Formula	Symmetry	System	lab value	Method	Remark	Static dielectric constant ε$_{0}$
BrCl$_{3}$Mg$_{2}$	P3m1	-	-	PBE+D3(BJ)	-	6
GeSi3O8	C2/m	-	-	r2SCAN+D3(BJ)	-	11
KBr (potassium bromide)	Pm$\bar{3}$m	at 2 GPa	KBr (NaCl structure, Fm-3m) at ambient pressure: static permittivity = 4.78	DFT-PBEsol	-	7
Cd3MgS2Se2	Cmm2	-	-	DFT-PBEsol	doubtful	9
Mo$_{3}$S$_{8}$W	Cm	+1.5% uniaxial strain along [001]	-	PBE+D3(BJ)	-	13
anatase-type zirconia	-	-2% biaxial strain in the (110) plane	unstrained ZrO2 (phase not stated): static permittivity = 25	DFT-PBEsol	-	16
H$_{3}$ISr$_{2}$	P$\bar{3}$m1	-2% uniaxial strain along [1-100]	-	DFT-PBE	-	12
wurtzite magnesium telluride	-	+1.2% biaxial strain in the (0001) plane	unstrained MgTe (β, wurtzite, P63mc): static permittivity = 6.1	DFT-PBEsol	-	8
NaH	Fm-3m	+1% biaxial strain in the (001) plane	-	DFT-PBEsol	-	10
GaN$_{2}$Sc	R$\bar{3}$m	-0.5% biaxial strain in the (0001) plane	-	DFT-PBEsol	-	44
Al$_{4}$As$_{4}$GaP	R3m	-	-	DFT-PBE	doubtful	12
Ga3Al3P5As	Pmm2	-	-	DFT-PBE	-	12
cubic cesium hexafluoroaluminate	Fm$\bar{3}$m	-	-	DFT (r2SCAN)	-	9
double perovskite strontium magnesium molybdate	I4/m	-	-	DFT-PBE	-	27
alpha-magnesium orthosilicate	-	at 6 GPa	Mg2SiO4 (forsterite, Pnma) at ambient pressure: static permittivity = 6.2 (at 1 MHz)	DFT-PBEsol	-	7
AlNbO4	Pbcn	-1.2% biaxial strain in the (001) plane	unstrained AlNbO4 (C2/m): static permittivity = 12 (ceramic, at microwave frequency)	DFT-PBEsol	-	63
rutile titanium dioxide	P4$_{2}$/mnm	+0.5% biaxial strain in the (001) plane	unstrained TiO2 (rutile, P42/mnm): static permittivity = 85 (ceramic)	DFT (r2SCAN)	-	752
Ge$_{3}$O$_{8}$Si	Cmmm	+1.5% biaxial strain in the (100) plane, other dimensions held	-	DFT-PBE	-	16
LuNbO$_{8}$Si$_{2}$	I$\bar{4}$m2	-	-	DFT-PBEsol	-	14
Ca$_{2}$O$_{6}$TiZr	P4mm	-	-	DFT-PBEsol	-	26
BaTiO$_{3}$ (barium titanate)	Amm2	-0.8% biaxial strain in the (001) plane	unstrained BaTiO3 (orthorhombic perovskite, Amm2): static permittivity = 800 (213 to 268 K, approximate, below 100 MHz)	DFT-PBEsol	-	116
orthorhombic tridymite (silica)	C222$_{1}$	-	SiO2 (amorphous, vitreous silica): static permittivity = 3.8 (293 K)	DFT-PBEsol	-	4
Mg4SnSiO8	F-43m	-	-	DFT-PBE	-	10
AlInP$_{2}$	P$\bar{4}$m2	-0.5% uniaxial strain along [001]	-	DFT-PBEsol	-	12
AsGa$_{2}$P	P$\bar{4}$m2	-	-	DFT (r2SCAN)	-	12
C$_{2}$SiTi	P3m1	-1% biaxial strain in the (0001) plane	-	DFT (r2SCAN)	-	18
rock salt barium sulfide	-	-	static permittivity = 11.3	DFT (LDA)	-	14
GaAl4P4As	R3m	at 8 GPa	-	DFT-PBEsol	-	11
LuTaO$_{4}$ (lutetium tantalate)	Pc	-	LuTaO4 (M'-type fergusonite, P2/a, P2/c): static permittivity = 16.2 (ceramic, 300 K, infrared reflectivity fit)	DFT-PBEsol	-	21
NaLiClBr	R3m	-0.75% uniaxial strain along [0001]	-	DFT-PBE	-	12
cubic boron arsenide	-	-	-	DFT-PBE	-	10
Al$_{2}$BN$_{3}$	P6$_{3}$mc	-	-	DFT (r2SCAN)	-	11